Crystal  Space group  Case  measured  Functional  Remark  Calculated band gap [eV]
AlIn3NP3  Cm  +1.2% shear strain between [100] and [010]  -  r2SCAN+SOC  doubtful: the gap is so narrow that the bands may be crossed or inverted  0.10
CuBC4N4  P-43m  -  -  MS1  -  3.47
Al7PAs6  R3m  -  -  LDA  -  1.30
La5LiS8  I-4  -  -  DD-r2SCANH  -  3.11
BaO  P63/mmc  at 4 gigapascals  BaO (Fm-3m) at ambient pressure: band gap = 3.95 eV  LDA  -  2.01
Ag2In2Sb  P-3m1  -  -  HSE06  -  0.00
IrRh2P3I5Cl  Cm  -  -  HSE06+D3(BJ)  -  0.67
C2F4  P21/c  -  -  vdW-DF3-opt1  -  4.81
Ti6SeO5  P-62m  (10-10) in-plane biaxial strain of +2%, no out-of-plane cell relaxation  -  PBEsol  -  0.00
ordered Ga0.5In0.5S  R3m  lattice fixed to that of ScInS2  -  TASK  doubtful: a control may not isolate what it is meant to, or may not be quite as described  0.93
Pd7In  I4/mmm  uniaxial strain ∥ [100]: +1%  -  HSE06  -  0.00
CaMgO2  Pmmn  -  -  HISS  -  7.05
ordered Cd0.75Zn0.25Se  P-43m  -  -  PBEsol  -  0.59
ordered CdSe0.75Te0.25  Cm  -  -  BEEF-vdW  -  0.32
TaMoSi2P2  P4mm  -  -  HSE06  -  0.00
ordered Mg0.25Cd0.25Zn0.5Se  P-42m  -  -  evGW0@r2SCAN  -  2.79